DFT results

When InAlAsSb (Pmm2) is calculated with PBEsol, the cell length a is 4.300 Å, the cell length b is 4.342 Å, the c is 6.106 Å, the mass density is 4.930 g/cm^3, the avg. NN distance r_NN is 2.584 Å and the smallest first-neighbour distance of indium is 2.654 Å.
When an atomically thin sheet of As₂SeS₂ (-2% biaxial strain in its plane) is calculated with PBE, the conduction band minimum below the vacuum level is 3.7 eV.
When Rb₂AgInCl₆ double perovskite (Fm-3m) (on the lattice of Cs2AgInCl6) is calculated with HSE06@PBE, the theoretical direct band gap is 2.258 eV.
We ran PBEsol on rutile MoO₂ (P4₂/mnm) and found that its mass density is 6.295 g/cm^3, its avg. NN distance r_NN is 1.992 Å, its cell length a is 4.620 Å, its c is 3.162 Å and its average distance from the Mo site to its 6 nearest neighbors is 2.018 Å. In experiments on MoO2 (P42/mnm), a = 4.847, c = 2.814 Å (diffraction). In experiments on MoO2 (monoclinic, P21/c), the density is 6.34 g/cm³.